Simulation summary

HfWCrC3 in P3m1 by DFT (PBE) → electronic DOS in a window of about ±0.2 eV centered on the Fermi energy 0.311 states/eV per atom, spin polarization near the Fermi level 17.55 %, highest spin magnetic moment among all atomic sites 1.976 μ_B, directionally averaged bare plasma frequency 2.988 eV, unscreened plasma energy in the basal plane 2.961 eV, c-axis unscreened plasma energy 3.040 eV
hexagonal SrHg2 in P6/mmm by DFT-LDA (remark: doubtful: the pseudopotential, basis or grid may have caused an error) → bulk modulus K 65 GPa
MoTe2, sheet, -3% biaxial strain in its plane by DFT (PBEsol) → workfunction 4.33 eV
hexagonal MoSSe in P-6m2, P-6m2 order with 30% unlike pairs by PET-OMat-S+D3(BJ) (machine-learned potential) → volume 18.5 A^3/atom
zincblende SiGe in F-43m by DFT (PBEsol) → bulk modulus K 82 GPa
trilayer nickelate La4Ni3O8, -1% biaxial strain in the (100) plane by MACE-MPA-0 (machine-learned potential) → strain energy per atom 1.205 meV/atom, average in-plane stress (tensile positive) -1.391 GPa
alpha-LiSiNO by DFT (PBEsol) → volume 9.8 A^3/atom
rhombohedral AgCu2Sn in R-3m by DFT (r2SCAN) → electronic DOS in a window of about ±0.2 eV centered on the Fermi energy 0.218 states/eV per atom
trigonal La3ScO6 in P3m1 by DFT (PBE) → ΔH_f -3.37 eV/atom
tetragonal BiOBr, +1.5% uniaxial strain along [100], other dimensions held by rev-vdW-DF2 → lowest zone-centre optic mode frequency (negative when imaginary) 55.69 cm^-1
alpha-GeTe, +0.8% biaxial strain in the (11-20) plane by DFT (PBEsol) → directionally averaged hole effective mass (harmonic mean) 0.135 m_e, strain energy per atom 0.998 meV/atom, average in-plane stress (tensile positive) 0.747 GPa; vs measured: GeTe (R3m): hole mass 0.3 m_e (2e+20 carriers per cm³, density-of-states)
hexagonal Cu2SeTe in P-6m2 by DFT-LDA → volume 18.1 A^3/atom
Mo, +1.6% biaxial strain in the (001) plane by PET-OMAD-S (machine-learned potential) → volume 15.6 A^3/atom; vs measured: unstrained Mo (Im-3m): volume 15.58 Å³/atom (diffraction)
trigonal Ga2AsSb in P3m1, +1% biaxial strain in the (0001) plane by DFT (PBE) → calculated band-gap energy 0.00 eV; vs measured: unstrained GaAs0.5Sb0.5 (alloy, F-43m): band gap 0.81 eV
trigonal Ga3P2As in P3m1 by DFT-LDA → volume 20.4 A^3/atom
cubic Ca3In in Fm-3m, -1% biaxial strain in the (001) plane by MACE-MPA-0 (machine-learned potential) → strain energy per atom 0.423 meV/atom, average in-plane stress (tensile positive) -0.209 GPa
rhombohedral Al2PBi in R3m, +1.5% biaxial strain in the (11-20) plane by PET-OMat-S (machine-learned potential) → strain energy per atom 3.729 meV/atom, average in-plane stress (tensile positive) 1.493 GPa
hcp Ag in P63/mmc by rSCAN (remark: doubtful) → Fermi velocity averaged over the Fermi surface 13.40 10⁵ m/s
rhombohedral InCu3O2 in R-3m by SevenNet-l3i5 (machine-learned potential) → ΔH_f -0.48 eV/atom
triclinic ZrTi3O8 in P1, +1% biaxial strain in the (001) plane, other dimensions held by DFT (PBE) → strain energy per atom 2.094 meV/atom, average in-plane stress (tensile positive) 3.045 GPa
hexagonal In2SbBr in P-6m2 by PBE+D3(BJ) → ΔH_f -0.14 eV/atom
rhombohedral KPCO in R3m by DFT-LDA → volume 23.6 A^3/atom
orthorhombic CsO in Immm by DFT-LDA → directionally averaged hole effective mass (harmonic mean) 1.915 m_e
CdZnS2 in Pm, +1.5% biaxial strain in the (001) plane by RPBE → calculated band-gap energy 1.55 eV